DFT results

Compound, Space group, Case, Theory, Remark, E_form [eV per atom], lab value
Sc2Ag2Cu2CdIn, P-4m2, -, HSE06, -, -0.28, -
MoB, I4_1/amd, -, r2SCAN, -, -0.53, formation enthalpy = -104 kJ/mol (at 298 K)
Fe3Co4Pd, Pm, -, r2SCAN, doubtful: it includes the strain energy of another functional's geometry, -0.05, -
In3GaP2Sb2, Cm, -, PET-MAD-S 1.6+D3(BJ) (machine-learned potential), -, -0.24, -
ZrVTi2Si4, Pmmm, -, r2SCAN, -, -0.43, -
IrCo2AgAl4, C2/m, C2/m ordered phase, MACE-MPA-0 (machine-learned potential), -, -0.48, -
RbMoTeO6, P-31c, -, PBEsol, -, -1.67, -
Ta2V4FeIr, Pm, -, HSE06, doubtful: it includes the strain energy of another functional's geometry, -0.16, -
A15 Nb3Sn, Pm-3n, -, rSCAN, -, -0.22, "NbSn0.3333 (alloy, Pm-3n): formation enthalpy = -21.59 kJ/mol (298 K, Knudsen effusion mass spectrometry at high temperature)"
La3YAu4Sn4, C2/m, -, HSE06, -, -0.91, -
ZrNbPt12Sb2, I4/mmm, -, PET-OMat-S (machine-learned potential), -, -0.48, -
Hf3MoSe6, R-3, -, TM, doubtful: it includes the strain energy of another functional's geometry, -1.10, -